Calculated properties

trigonal TiPt2O6 in P-31m / DFT-PBEsol / volume: 10.5 Å³/atom
La2OSeF2 in R-3m / r²SCAN+rVV10 / volume: 18.3 Å³/atom
monoclinic Sr2GeS4 in P2_1/m / DFT (r2SCAN) / volume: 25.4 Å³/atom
tetragonal LiZrIn6 in P4/mmm / DFT (LDA) / volume: 21.1 Å³/atom
orthorhombic TiMo2Ga9 in Fmmm / DFT-PBEsol / volume: 14.8 Å³/atom
tetragonal CuHg2InSe4 in I-4 / HISS / volume: 26.5 Å³/atom
Na2In2SeTe3 in C2 / optPBE-vdW / volume: 37.2 Å³/atom
orthorhombic CaNiAgSi2 in F222 / HISS / volume: 17.0 Å³/atom
MoBiAs in C2/m / DFT (LDA) / volume: 21.6 Å³/atom
PbTe in P63/mmc / DFT (LDA) / volume: 32.6 Å³/atom [observed: PbTe (Fm-3m): volume 33.90 Å³/atom (diffraction)]
tetragonal AgAlTe2 in I-42d / optB86b-vdW / volume: 30.6 Å³/atom [observed: volume 29.31 Å³/atom (diffraction)]
orthorhombic Mg2C3 in Pnnm, -2.4% equibiaxial strain in (001) / DFT (LDA) / volume: 11.8 Å³/atom